DFT results

Cu6InSn in #225; PET-OMat-S (machine-learned potential); volume per atom: 14.4 A^3/atom
Hf3ZrSe8 in #164; r2SCAN+rVV10; volume per atom: 25.3 A^3/atom
Sc3Cu2Zn in P4/mmm; AM05; volume per atom: 17.1 A^3/atom
LuNi4Al in #216; HSE12s; volume per atom: 13.1 A^3/atom
Ta5Ru in C2/m, -1.5% uniaxial strain along [010]; PBEsol; volume per atom: 16.7 A^3/atom
Al3NAs2 in #119, pressure: 8 GPa; PET-OMat-S+D3(BJ) (machine-learned potential); volume per atom: 16.4 A^3/atom
InGa3Al4As8 in #160; MACE-MPA-0 (machine-learned potential); volume per atom: 24.2 A^3/atom
Na3MnH6 in #148, ε_biax = -1.2% in the (11-20) plane; CHGNet 0.3.0 (machine-learned potential); volume per atom: 10.4 A^3/atom
Ba2LaNbO6 in #12, -1% strain applied along the [100] axis; HSE06; volume per atom: 16.0 A^3/atom; vs measured: unstrained Ba2LaNbO6 (C2/m): volume 15.61 Å³/atom (300 K, diffraction)
LaO in #70; LDA; volume per atom: 24.1 A^3/atom
Ba2NiSi3 in Pmm2; MS-PBEl; volume per atom: 24.7 A^3/atom
AgIrS2 in R-3m; r2SCAN; volume per atom: 19.6 A^3/atom
Sb4S5 in #4; rVV10; volume per atom: 29.2 A^3/atom
IrIn6 in #123, ε_biax = -2% in the (001) plane; PET-OMAD-S (machine-learned potential); volume per atom: 23.0 A^3/atom
D022-Mn3Ga in #139, -2% strain applied along the [001] axis; PBEsol; volume per atom: 11.9 A^3/atom
Ta2NbPd in #123; PBEsol; volume per atom: 16.7 A^3/atom
BaTa2O6 in #12; SevenNet-l3i5 (machine-learned potential); volume per atom: 16.2 A^3/atom
In4BP4As in #119, pressure: 1 GPa; r2SCAN; volume per atom: 22.8 A^3/atom
Y2AsN in P4/mmm; LAK; volume per atom: 20.6 A^3/atom
RbNbSe3 in #36, ε_biax = +1% in the (001) plane; HSE06; volume per atom: 30.7 A^3/atom
BaY in P63/mmc; PBEsol; volume per atom: 39.1 A^3/atom
BaIn2Ga2 in I4/mmm, +1.2% biaxial strain in the (110) plane; PET-MAD-S 1.6 (machine-learned potential); volume per atom: 26.3 A^3/atom
Hf2Zr3MoN6 in #189; r2SCAN; volume per atom: 11.5 A^3/atom
Ag2CuIn in P4/mmm; PET-OMAD-S (machine-learned potential); volume per atom: 16.4 A^3/atom